| Crystal | Symmetry | System | Theory | Volume [Å³ per atom] | experimental value |
|---|---|---|---|---|---|
| Mo | Im-3m | - | DFT-PBEsol | 15 | volume 15.59 Å³/atom (diffraction) |
| aluminium arsenide | - | under an applied pressure of 1.5 GPa | GFN1-xTB (tight binding) | 21 | AlAs (F-43m) at ambient pressure: volume 22.67 Å³/atom (diffraction) |